Computed values

Within r²SCAN, IrAgPtNiAl4 (Amm2) is found to have a calculated density of 9.894 g cm⁻³, an avg. NN distance r_NN of 2.550 angstrom, a unit-cell parameter a of 5.948 angstrom, a lattice constant b of 5.953 angstrom, a lattice parameter c of 12.55 angstrom and an average nearest-neighbor distance around Pt (CN = 12) of 2.731 angstrom.

Within HSE06, the Va_Cu^0 defect in CsCu4Se3 (P4/mmm) (32 atoms per supercell, pure elements as reference) (remark: doubtful: it includes the strain energy of another functional's geometry) is found to have a formation energy of 0.92 eV.

The Sb_Te defect (4-fold site) in Tl2SnTe5 (Fmmm) (1 in every 20 substituted) was studied in HISS, where its total spin magnetic moment of the cell equals 1 μB and its maximum site-projected spin moment equals 0.384 μB.

Experimentally, RhGa3 (P42/mnm) has a formation enthalpy of -0.4654 eV/atom (powder, high-temperature direct synthesis calorimetry). Within N12, RhGa3 (P42/mnm) (remark: doubtful: it includes the strain energy of another functional's geometry) is found to have a ΔE_f of -0.50 eV per atom.

The Ir_Cu defect in Cu3AsS4 (P-43m) (1 in every 12 substituted) was studied in optB88-vdW (remark: doubtful: it includes the strain energy of another functional's geometry), where its substitutional energy equals 1.14 eV.

Within HSE06, the Nb_Te^0 defect in LiNbTe2 (P63/mmc) (32 atoms per supercell, pure elements as reference) (remark: doubtful: it includes the strain energy of another functional's geometry) is found to have a formation energy of 4.83 eV.

PtNiCuRu (Imm2) was studied in r²SCAN (remark: doubtful), where its density of states within about 0.4 eV of the Fermi energy equals 1.304 states/eV per atom.

Within HSE06, the Va_Cu^0 defect in MgRhCu2 (P4/mmm) (calculated in a cell of 32 atoms) is found to have a density of states within about 0.4 eV of the Fermi energy of 0.352 states/eV per atom.